First-principles data

Formula	Symmetry	Case	experimental value	Theory	Remark	Result
TaZrCN	P4/mmm	-	-	PBEsol	-	lattice constant a 3.168 Å; lattice constant c 4.529 Å; density 10.90 g/cm³; mean distance to the nearest neighbour 2.240 Å; shortest distance between two atoms 2.240 Å
monoclinic NiCoFe	P2/m, monoclinic	-	-	PBE	-	density of states within about 0.2 eV of the Fermi level 0.824 states/eV per atom; spin polarisation near the Fermi level -62.58 %; largest spin moment on one atom 2.649 μB
WMo	Cmmm	(100) surface, 7.9 Å film	-	PBEsol	-	mean distance to the nearest neighbour 2.641 Å; distance between the film's outermost nuclei 6.040 Å; shortest distance between two atoms 2.607 Å
In2TeSe	-	sheet	-	r²SCAN	doubtful	electron affinity 3.94 eV
trigonal Ti3CN2	P-3m1, trigonal	-	-	PBE	-	elastic constant C33 503.1 GPa; elastic constant C44 201.2 GPa; Poisson's ratio (Hill average) 0.212; longitudinal speed of sound in a polycrystal 10.03 km/s; transverse speed of sound in a polycrystal 6.067 km/s; elastic Debye temperature 933.9 K
rhombohedral ZrSiC2	R3m, rhombohedral	In substituting for Si (InSi), 1/7 substitution	-	LDA	doubtful: it includes the strain energy of another functional's geometry	substitution energy 1.91 eV
orthorhombic NiGe	Pnma	-	-	PBE	-	density of states within about 0.4 eV of the Fermi level 0.342 states/eV per atom
B1 AgCl	-	(001)-oriented surface, 11.2 Å slab	bulk AgCl (Fm-3m): smallest direct gap 5.1 eV (roughly, at an unstated temperature, from the absorption edge)	HSE06@PBE	-	calculated smallest direct gap 3.783 eV
La2S3	Pnma	(010) surface, 6.1 Å film	-	LDA	-	ionization potential 5.18 eV
orthorhombic InCuSe2	Pmn2_1, orthorhombic	(100)-oriented surface, 6.2 Å slab	InCuSe2 (I-42d): ionisation energy 5.65 eV (single crystal, (011) face, photoelectron spectroscopy)	PBE	-	ionization potential 5.00 eV
spinel Al2HgS4	-	Co substituting for Al (CoAl), with 6.25% cobalt	-	PBE	-	lattice constant a 10.37 Å; mean distance from the doped site to its 6 nearest neighbours 2.319 Å; change in volume per atom -0.922 %
tetragonal AlGa2P3	I-4m2, tetragonal	(100)-oriented surface, 5.8 Å slab	-	PET-OMAD-S (machine-learned potential)	-	surface energy 0.97 J/m2
orthorhombic Zr3HfCN3	Amm2, orthorhombic	-	-	PBE	-	density of states within about 0.4 eV of the Fermi level 0.288 states/eV per atom; energy of mixing from Hf4CN3 and Zr4CN3 in the Cmmm structure -4.100 meV/atom
tetragonal KCsF2	P4/mmm, tetragonal	-	-	PBEsol	-	energy of mixing from CsF and KF in the Fm-3m structure 50.76 meV/atom
hexagonal VSi2	-	(0001)-oriented surface, 4.2 Å slab	-	LDA	-	density of states within about 0.2 eV of the Fermi level 0.798 states/eV per atom
Zr3RuW2Si3	-	(010) film, about 12 Å thick ({10-10} on the underlying hexagonal axes)	-	revPBE	-	work function 3.41 eV